DFT results

PBEsol+D3(BJ) gives Mg2CaSb2 in P-3m1, no. 164 ((0001) biaxial strain, ε = -1.5%) an atomic volume of 26.0 Å³ per atom. In experiments on unstrained Mg2CaSb2 (P-3m1), the volume is 28.51 Å³/atom (diffraction). PET-OMAD-S (machine-learned potential) predicts that L12 lanthanum tristannide in Pm-3m, no. 221 has an atomic volume of 26.6 Å³ per atom. Experimentally, it has a volume of 27.17 Å³/atom (diffraction). PBE gives NiAs-type CuSn ((0001) biaxial strain, ε = +2.4%) an atomic volume of 20.6 Å³ per atom. Experiment gives unstrained CuSn (P63/mmc) a volume of 19.33 Å³/atom (diffraction). PET-OMAD-S (machine-learned potential) predicts that Nb3Sb in Pm-3n has an atomic volume of 18.0 Å³ per atom. In the lab, Nb3Sb (Pm-3n) shows a volume of 18.24 Å³/atom (diffraction). AM05 predicts that YCu in Pm-3m has an atomic volume of 19.7 Å³ per atom. non-SCC DFTB (tight binding) gives stishovite (silicon(IV) oxide) in P4_2/mnm, no. 136 an atomic volume of 7.5 Å³ per atom. When it is measured, the volume is 7.75 Å³/atom (diffraction). r²SCAN+rVV10 predicts that GaBNAs in P-6m2, no. 187 has an atomic volume of 16.1 Å³ per atom. PBE predicts that LaYO3 in P3m1 has an atomic volume of 15.3 Å³ per atom. PBEsol predicts that alpha-Ti in P63/mmc (-0.8% biaxial strain in the (0001) plane) has an atomic volume of 16.6 Å³ per atom. Measurements on unstrained Ti (P63/mmc) find a volume of 17.66 Å³/atom (diffraction). PET-OMAD-S (machine-learned potential) gives YTaSe4 in P2/c an atomic volume of 24.2 Å³ per atom. MACE-MPA-0+D3(BJ) (machine-learned potential) gives delafossite CuRhO2 in R-3m (-0.8% biaxial strain in the (0001) plane) an atomic volume of 11.8 Å³ per atom. In experiments on unstrained CuRhO2 (R-3m), the volume is 11.71 Å³/atom (diffraction). PBEsol predicts that Al3Rh2Co in P-3m1, no. 164 has an atomic volume of 12.6 Å³ per atom. vdW-DF-cx gives copper an atomic volume of 11.4 Å³ per atom. Experiment gives Cu (Fm-3m) a volume of 11.60 Å³/atom (diffraction). PET-OMAD-S (machine-learned potential) predicts that hexagonal close-packed osmium (at 3 GPa) has an atomic volume of 13.8 Å³ per atom. Experiment gives Os (P63/mmc) at ambient pressure a volume of 13.98 Å³/atom (diffraction). SevenNet-0 (machine-learned potential) gives Ru2GeSi in Fm-3m an atomic volume of 13.5 Å³ per atom. PET-OMAD-S (machine-learned potential) gives ordered Al0.25Ga0.75Sb in P-43m, no. 215 an atomic volume of 28.7 Å³ per atom. LDA gives SnPt2Hf in Fm-3m, no. 225 an atomic volume of 17.3 Å³ per atom. r2SCAN predicts that α-elemental gallium (at 5 GPa) has an atomic volume of 17.9 Å³ per atom. In experiments on Ga (Cmce) at ambient pressure, the volume is 19.47 Å³/atom (diffraction). LDA gives MoHfSi in P3m1, no. 156 an atomic volume of 16.9 Å³ per atom. PBEsol gives beryllium in P6_3/mmc, no. 194 ((10-10) biaxial strain, ε = -0.75%) an atomic volume of 7.7 Å³ per atom. When unstrained Be (P63/mmc) is measured, the volume is 8.11 Å³/atom (diffraction). LDA gives scheelite-type BaWO4 in I41/a an atomic volume of 15.8 Å³ per atom. r2SCAN gives HgMgBi in P4/nmm an atomic volume of 26.3 Å³ per atom. WC predicts that YKO2 in R-3m, no. 166 has an atomic volume of 15.8 Å³ per atom. PBE predicts that B1 calcium monoselenide has an atomic volume of 26.7 Å³ per atom.